Calculated properties

| compound | symmetry | system | method | mean atomic volume [Å³ per atom] | measured |
|---|---|---|---|---|---|
| Ba$_{2}$Zr$_{2}$AsP | Imma | - | DFT-r2SCAN | 32.8 | - |
| ordered MgS$_{0.4}$Se$_{0.6}$ | Imm2 | - | DFT-r2SCAN | 24.8 | - |
| LaCuO$_{2}$ | P6$_{3}$/mmc | - | PET-MAD-S 1.6+D3(BJ) (machine-learned potential) | 17.8 | LaCuO2 (R-3m): volume = 18.10 Å³/atom (diffraction) |
| Ti4NbMo3C4 | R3m | - | DFT-r2SCAN | 12.9 | - |
| TiTeS | Cm | - | SCAN+rVV10 | 24.1 | - |
| LuHfGe$_{4}$ | Pm | - | PET-OMAD-S (machine-learned potential) | 18.4 | - |
| Ba$_{2}$FeO$_{3}$ | Immm | - | r²SCAN+rVV10 | 17.2 | - |
| Au$_{2}$In$_{3}$Ag | P-4m2 | - | DFT-r2SCAN | 22.8 | - |
| Mg3Rh2PtIn3 | P-62m | - | DFT-r2SCAN | 17.7 | - |
| La$_{3}$Y$_{3}$InGa$_{2}$Ge$_{3}$ | C2 | -1.5% isotropic strain within the (001) plane | DFT-PBEsol | 24.7 | - |
| BaSrGe | F-43m | - | vdW-DF2 | 43.2 | - |
| HgZn$_{4}$SSe$_{4}$ | R3m | - | DFT-PBEsol | 22.9 | - |
| Co2PtNiAlSi | I212121 | -0.5% biaxial strain in the (100) plane | PET-OMAD-S (machine-learned potential) | 13.1 | - |
| Ge$_{5}$C$_{3}$ | Cm | +1% isotropic strain within the (001) plane | PET-OMat-S (machine-learned potential) | 15.0 | - |
| SrAg2Zn2 | I4/mmm | - | DFT-r2SCAN | 21.6 | - |
| V$_{2}$Al | Cmcm | - | DFT-PBEsol | 13.6 | - |